Simulation summary

RbBe2BO3F2 (R32) by r2SCAN => volume 12.5 Å³ per atom [expt.: volume = 12.53 Å³/atom (293 K, diffraction)]
Ag3Li3Ga2 (P-6m2) by MACE-MPA-0 (machine-learned potential) => volume 16.4 Å³ per atom
SnGeSe4 (P-3m1), -1.2% uniaxial strain along [0001] by r2SCAN+D3(BJ) => volume 24.3 Å³ per atom
MgZnGe2O6 (R3), [11-20] axis strained uniaxially by -0.8% by rigid-ion Morse (force field) => volume 9.8 Å³ per atom
MoCrO4 (Cmm2), [100] axis strained uniaxially by +1% by MACE-MPA-0 (machine-learned potential) (remark: doubtful: it relaxed to a cell whose proportions differ from the given one's by over 8%) => volume 11.2 Å³ per atom
Sc4Y3N7 (C2/m) by PET-OMat-S (machine-learned potential) => volume 12.9 Å³ per atom
Hf2TiVO8 (Cm), [001] axis strained uniaxially by -1.5% by r2SCAN => volume 13.0 Å³ per atom
SrCa3Zn2N4 (Amm2) by PBEsol => volume 16.4 Å³ per atom